First-principles data

Q: What does vdW-DF-C09 give for ScGaAlN3 in I4mm (-0.8% uniaxial strain along [001])?
A: The strain energy is 0.588 meV per atom and the uniaxial stress (tension positive) is -2.387 GPa.

Task: estimate the HSE06 result for tetragonal Ba4SbBiO in No. 107.
Answer: average volume per atom 37.2 Å3/atom

Task: estimate the PET-OMAD-S (machine-learned potential) result for cubic Zn2AgCu in No. 225.
Answer: G_VRH 22.86 GPa, isotropic Young's modulus in the Voigt–Reuss–Hill (VRH) scheme 64.37 GPa, second-order elastic constant C11 119.4 GPa, second-order elastic constant C12 115.0 GPa, second-order elastic constant C44 66.05 GPa and νH 0.408

Q: What does r2SCAN give for hexagonal Y3La in No. 187 (keeping the LaSc3 lattice)?
A: The average nearest-neighbor distance ⟨dNN⟩ is 3.338 angstrom and the average Y-site bond length (12 nearest neighbors) is 3.391 angstrom.

Q: What does r2SCAN give for rhombohedral Lu2O2HF in No. 160?
A: The frequency of the highest optical mode at Γ in the computed cell is 1051 1/cm and the energy of mixing ΔE_mix (reference states: LuOH and LuOF, both in space group R-3m) is 14.16 meV per atom.

Q: What does PET-OMAD-S (machine-learned potential) give for rock-salt AgCl in No. 225 (+0.8% strain applied along the [111] axis)?
A: The average volume per atom is 20.2 Å3/atom.
As measured, unstrained AgCl (Fm-3m) has a volume of 21.33 Å³/atom (diffraction).

Q: What does HISS give for tetragonal AgPtSc2 in No. 123 (remark: doubtful)?
A: The D(E) averaged from about 0.2 eV below to about 0.2 eV above EF is 0.446 states/eV per atom.

Task: estimate the HSE06+D3(BJ) result for monoclinic TiHf2SSe5 in No. 8 (at p = 1.5 GPa).
Answer: calculated Eg^dir 0.427 eV

Q: What does HISS give for rhombohedral OsCsF6 in No. 166?
A: The calculated electronic band gap is 4.84 eV.

Task: estimate the PBEsol result for rhombohedral Al3In4As2P5 in No. 160.
Answer: second-order elastic constant C13 39.60 GPa, second-order elastic constant C33 135.9 GPa, second-order elastic constant C44 30.38 GPa, νH 0.287, Vickers hardness predicted by an empirical model 5.295 GPa and isotropic aggregate VP 5.292 km s⁻¹

Task: estimate the r2SCAN result for BiGaF6 in R-3 (remark: doubtful: it relaxed to a cell whose proportions differ from the given one's by over 8%).
Answer: average volume per atom 14.5 Å3/atom

Task: estimate the PBEsol result for orthorhombic AuRb2Cs2I3 in No. 65.
Answer: compression modulus 10 GPa

Q: What does r2SCAN+rVV10 give for monoclinic SnVSSe3 in No. 8 (keeping the ZrSnSSe3 lattice)?
A: The magnetic moment per atom is 0.17 μB/atom.

Task: estimate the HSE06 result for orthorhombic AlRu3Sc2 in No. 65.
Answer: calculated electronic band gap 0.00 eV

Q: What does LDA give for rhombohedral RuNa2I6 in No. 148 (remark: doubtful: it includes the strain energy of another functional's geometry)?
A: The formation energy per atom is -0.86 eV atom⁻¹.

Q: What does r2SCAN give for rhombohedral TaLaCa2O6 in No. 148 (+1.6% biaxial strain parallel to (0001), zero out-of-plane strain)?
A: The average nearest-neighbor distance ⟨dNN⟩ is 2.127 angstrom, the shortest bond length from Ca to its first coordination sphere is 2.368 angstrom and the longest center-to-vertex distance in the Ca coordination polyhedron is 2.517 angstrom.

Q: What does r2SCAN give for Ga3InS6 in R3?
A: The density is 4.468 g cm⁻³, the average nearest-neighbor distance ⟨dNN⟩ is 2.405 angstrom, the unit-cell parameter a is 6.264 angstrom, the unit-cell edge length c is 16.94 angstrom and the average Ga-site bond length (6 nearest neighbors) is 2.480 angstrom.

Q: What does r2SCAN give for hexagonal SnCuY in No. 186 (keeping the YAuSn lattice)?
A: The D(E) averaged from about 0.2 eV below to about 0.2 eV above EF is 0.134 states/eV per atom.

Task: estimate the PBEsol result for rhombohedral BaAsH in No. 160 (remark: doubtful).
Answer: static dielectric constant 15.8

Task: estimate the LDA result for cinnabar-type HgSe in No. 154.
Answer: formation energy per atom -0.18 eV atom⁻¹
In experiments on HgSe (F-43m), the formation enthalpy is -46 kJ/mol (298 K, thermochemical tables).

Task: estimate the HSE12s result for orthorhombic TaMg3N3 in No. 63.
Answer: calculated electronic band gap 0.17 eV

Task: estimate the HSE06 result for tetragonal ZrYGe in No. 129.
Answer: formation energy per atom -0.83 eV atom⁻¹

Task: estimate the HLE17 result for monoclinic NbBiPb2O6 in No. 12.
Answer: directional harmonic mean hole mass ⟨1/mh*⟩⁻¹ 0.567 mₑ

Task: estimate the PBEsol result for monoclinic AlIn3Sb3As in No. 8 (ε = -1.5% along [100], all other strain components zero).
Answer: wavenumber of the lowest-lying optical phonon at the Brillouin zone centre (negative if imaginary) 40.87 1/cm